* orthorhombic AtH4N (Imm2), ε_biax = +2% in the (001) plane, all other strains zero: GGA-PBEsol (remark: without LO-TO splitting) highest Γ-point phonon frequency 3271 1/cm
* hexagonal zirconium aluminum germanide (ZrAlGe) (P-62m): GGA-PBEsol (remark: doubtful: the cell is unstable against strain in DFT) elastic constant C11 110.3 GPa, elastic constant C12 164.3 GPa, elastic constant C13 85.71 GPa, elastic constant C33 180.0 GPa, elastic constant C44 34.41 GPa
* NiAl2 (Fm-3m): r2SCAN+rVV10 volume per atom 14.9 Å³/atom
* triclinic AgC2F6O6S2 (P-1): DFT-LDA (remark: doubtful: it includes the strain energy of another functional's geometry) E_form -1.42 eV atom⁻¹
* tetragonal beryllium cadmium lead selenide (Be2CdPbSe4) (I-4): PET-OMat-S (machine-learned potential) volume per atom 24.4 Å³/atom
* trigonal Al3As4In3Sb2 (P3m1), biaxially strained by -3% in the (11-20) plane: SG4 volume per atom 26.5 Å³/atom
* orthorhombic Cd2S2TeZn (Imm2): r2SCAN+D4 volume per atom 26.0 Å³/atom
* cubic Ir2SnPb3 intermetallic (Pn-3m), +3% shear, axes [001] and [110]: r²SCAN mean NN distance 2.830 Å, shortest Ir nearest-neighbour distance 2.827 Å, maximum first-shell Ir–neighbour separation r_max 2.870 Å
* tetragonal MgNOSc (P4/mmm): r²SCAN frequency of the lowest Γ-point optical mode (negative values denote imaginary frequencies) 254.2 1/cm, lattice thermal conductivity (κ_xx + κ_yy + κ_zz)/3 at room temperature 26.89 W/m·K, basal-plane (⊥ c) lattice thermal conductivity at room temperature 27.13 W/m·K, lattice contribution to the c-axis thermal conductivity at room temperature 26.42 W/m·K, κ_l,avg (300 K, no isotope scattering) 27.48 W/m·K
* tetragonal TaPdZn2 intermetallic (P4/mmm): r²SCAN E_form -0.26 eV atom⁻¹
* trigonal C4Si3Ti (P3m1): HSE theoretical direct band gap 2.174 eV
* rhombohedral La4Sc intermetallic (R-3m), pressure: 1.5 GPa: r²SCAN cell parameter a 3.598 Å, length of lattice vector c 43.49 Å, ρ_calc 6.137 g cm⁻³, mean NN distance 3.474 Å, shortest La nearest-neighbour distance 3.391 Å, maximum first-shell La–neighbour separation r_max 3.698 Å
* rhombohedral strontium telluride (Sr4Te3) (R-3m): GGA-PBEsol theoretical energy band gap 0.00 eV
* rhombohedral sodium rhodium chloride (NaRhCl6) (R-3): HSE elastic constant C11 25.16 GPa, elastic constant C12 11.45 GPa, elastic constant C13 9.93 GPa, elastic constant C33 35.01 GPa, elastic constant C44 3.15 GPa
* TeOBr2I2 (C2/m): HSE theoretical energy band gap 0.00 eV
* rhombohedral ScSe3Si (R-3): LDA+SOC direction-averaged hole mass m_h (harmonic mean) 0.431 mₑ
* trigonal strontium zinc oxide (SrZnO2) (P3121): rigid-ion Morse (force field) (remark: without LO-TO splitting) highest Γ-point phonon frequency 718 1/cm
* tetragonal ordered AlP0.2As0.8 (I-4m2): r2SCAN+D3(BJ) E_form -0.62 eV atom⁻¹
* TiCo2Ge (Fm-3m), +2% biaxial strain in the (110) plane, other dimensions held: DFT-LDA net spin moment 0.41 μB/atom [experimental value: unstrained TiCo2Ge (L2_1 Heusler, Fm-3m): saturation moment per atom 0.485 μB (5 K, SQUID magnetometry)]
* Ru5IrNi3 (P31m): HSE volume per atom 12.6 Å³/atom
* TaNbAu (P4/nmm): r²SCAN E_form -0.13 eV atom⁻¹
* tetragonal barium aluminum gallium telluride (BaAlGaTe4) (P-42m): PBEsol+D3(BJ) CBM effective mass 0.21 mₑ
* tetragonal AlIr3Si2 (P4/mmm): PET-OMAD-S (machine-learned potential) volume per atom 13.3 Å³/atom
* monoclinic Hf3ZnCd2Ga6 intermetallic (C2/m): HSE volume per atom 17.6 Å³/atom
* monoclinic barium strontium calcium sulfide (Ba2SrCaS4) (P2/m), under uniaxial strain of +2.25% in the [100] direction, other dimensions fixed: r²SCAN (remark: without LO-TO splitting) highest Γ-point phonon frequency 246 1/cm
* rhombohedral zinc scandium aluminum sulfide (Zn3ScAlS6) (R3m): HSE06+D3(BJ) theoretical energy band gap 1.20 eV
* triclinic Cd2Mg4Se5Te (P1), under uniaxial strain of -2% in the [001] direction: GGA-PBEsol maximum first-shell Mg–neighbour separation r_max 2.755 Å, mean lateral strain ε_lat 0.716 %
* tetragonal AuAg4 intermetallic (I4/m), pressure: 10 GPa: r²SCAN N(E) within ~0.2 eV of E_F 0.240 states/eV per atom
* tetragonal Ba2S2Se2Ta (I4/mmm): TPSS theoretical energy band gap 0.00 eV
* cubic Li2CdSn intermetallic (F-43m): HSE E_form -0.36 eV atom⁻¹
* orthorhombic barium tin oxide (Ba3Sn2O7) (Cmmm): MACE-MPA-0 (machine-learned potential) volume per atom 16.7 Å³/atom
* rhombohedral palladium silver nitride (PdAgN2) (R-3m): GGA-PBEsol N(E) within ~0.2 eV of E_F 0.863 states/eV per atom, average electron speed at the Fermi level 2.582 10⁵ m/s, arithmetic mean of the Voigt and Reuss shear moduli 38.32 GPa, VRH-averaged elastic modulus E 107.2 GPa, elastic constant C11 207.9 GPa, elastic constant C12 140.8 GPa